DFT results

When MnCoGa in P4/nmm is calculated with r2SCAN, the rigidity modulus is 71 GPa and the Young's modulus E is 181 GPa. When a (010)-oriented Y11Mg9Co4 surface in Cmmm is calculated with r2SCAN, the E_surf is 0.93 J/m². We ran r2SCAN+rVV10 on La4Mg in I4/mmm and found that its enthalpy of formation is -0.06 eV per atom. When ScPd5 in P6/mmm is calculated with r2SCAN, the enthalpy of formation is -0.34 eV per atom. When SrNi3Ge2 in P63/mmc is calculated with r2SCAN, the elongation of the equilibrium crystal shape is 1, the Wulff shape flatness is 1.06, the Wulff-averaged surface energy is 1.29 J/m², the 5 nm particle formation energy is -0.290 eV per atom, the Wadell sphericity of the Wulff polyhedron is 0.97 and the A({0001})/A_total from the Wulff construction is 12.4 %. We ran the study of a defect (r2SCAN, against HSE06's band edges) on interstitial Cl in Al2SiTe in I-42d and found that its ΔHf of the defect at EF = E_VBM + Eg/2 in its most favorable growth limit is 2.62 eV and its midgap interstitial formation energy E_form relative to the elemental phase is 0.15 eV. When SrB2S4 in P21/c is calculated with r2SCAN, the enthalpy of formation is -1.10 eV per atom. We ran r2SCAN on TlTaO3 in C2/m and found that its conduction-band effective mass is 0.91 mₑ. When a (01-15)-oriented Ba2MgB6O12 surface in R-3 is calculated with r2SCAN, the E_surf is 0.45 J/m². When CoNiSi4 in R-3m is calculated with r2SCAN, the ρph(300 K) along the best-conducting direction (r2SCAN) is 6.32 μΩ-cm, the ρ_max/ρ_min over crystal directions in r2SCAN is 1.05, the phonon-limited resistivity at 77 K from the Ziman formula (r2SCAN) is 0.50 μΩ-cm, the temperature coefficient of the phonon-limited resistivity at room temperature in r2SCAN is 0.429 % per K, the Drude relaxation time at room temperature (r2SCAN) is 22.6 fs and the r2SCAN plasma frequency is 5.81 eV. When the (112) surface of ZrMoO4 in I41/amd is calculated with r2SCAN+rVV10, the E_surf is 1.37 J/m². We ran the study of a defect (r2SCAN+rVV10, against HSE06's band edges) on an Al_i center in Mg4Se3S in R3m and found that its ΔHf of the defect at EF = E_VBM + Eg/2 in its most favorable growth limit is 2.47 eV and its midgap interstitial formation energy E_form relative to the elemental phase is 2.47 eV. When Ba2CaP2 in Ibam is calculated with r2SCAN+rVV10, the net spin moment is 0.00 μ_B/atom. When the (010) surface of Cs2PtAs2 in Cmcm is calculated with r2SCAN, the EA (semi-local DFT) is 0.74 eV and the ionization potential (semilocal DFT) is 1.83 eV. When MnV2O5 in Cmcm is calculated with r2SCAN+U, the volume per atom is 13.2 Å³/atom. When Cu4CdSi2S7 in Cc is calculated with the study of doping limits (r2SCAN, against HSE06's band edges), the n-type doping limit below the CBM is 1.74 eV, the EF − EV at the p-type doping limit is 0.27 eV and the larger of the doping-limit offsets EC − E_lim(n) and E_lim(p) − EV is 1.74 eV. We ran r2SCAN on YZr2P3 in Immm and found that its ρ_calc is 5.11 g/cm^3, its cohesive energy per atom is 5.89 eV per atom and its electronic density of states at the Fermi level N(EF) is 0.345 per eV per atom. When a (31-42)-oriented Ti6VO12 surface in R-3 is calculated with r2SCAN, the E_surf is 1.12 J/m². When a (112)-oriented Hf2Cu2Ga3 surface in Cmcm is calculated with r2SCAN, the H2O adsorption energy ΔE_ads in the molecular state from r2SCAN is -1.12 eV. When LaGaOSe2 in Pca21 is calculated with r2SCAN, the enthalpy of formation is -2.06 eV per atom. When wadsleyite (Mg2SiO4) in Imma (compare: structure) is calculated with PBEsol against the same structure relaxed again, the relative energy ΔE_PBEsol referenced to the lower-energy structure reported for the trial is 38 meV/atom. When CuZn2GaTe4 in I-42m is calculated with HSE06, the computed minimum direct energy gap is 1.70 eV and the computed energy gap including spin-orbit interaction is 1.43 eV. When Mg2ZnTe3 in Cc is calculated with r2SCAN+rVV10, the fraction of the Wulff shape covered by the predominant {hkl} family is 33 % and the Wadell sphericity of the Wulff polyhedron is 0.90. When Y2NiGaSn5 in Amm2 is calculated with PBEsol, the enthalpy of formation is -0.52 eV per atom. We ran r2SCAN on Ag16Cu8RuO4(PO4)7 in P1 and found that its enthalpy of formation is -1.15 eV per atom. When a (001)-oriented Ti3PdO surface in I4/mcm is calculated with r2SCAN, the E_surf is 1.84 J/m². We ran r2SCAN+rVV10 on CsKGeS3 in C2/m and found that its ρ_calc is 3.12 g/cm^3, its formation energy with respect to competing phases is 0 meV/atom and its cohesive energy per atom is 3.64 eV per atom. We ran HSE06 on skippenite (Bi2TeSe2) and found that its computed minimum direct energy gap is 1.05 eV. Experiment gives Bi2TeSe2 (alloy, R-3m) a band gap of 0.25 eV (ARPES at 10-80 K). We ran HSE06, as a correction to r2SCAN+rVV10 on the (100) surface of LiHgPS4 in I-4 and found that its HSE06 ionization potential is 6.71 eV and its electron affinity (EA) from the HSE06 hybrid functional is 3.33 eV. We ran r2SCAN+rVV10 on Sr4Ti3O10 in I4/mmm and found that its donor level depth EC − ED (hydrogenic model) is 2.1 meV, its hydrogenic donor radius is 29.1 Å and its static dielectric constant for point-charge screening is 127.8. When Bi4Se3S3 in Pmc21 is calculated with HSE06, the computed minimum direct energy gap is 1.70 eV. When a (100)-oriented ErAgPb surface in F-43m (alternative termination) is calculated with r2SCAN, the E_surf is 1.14 J/m².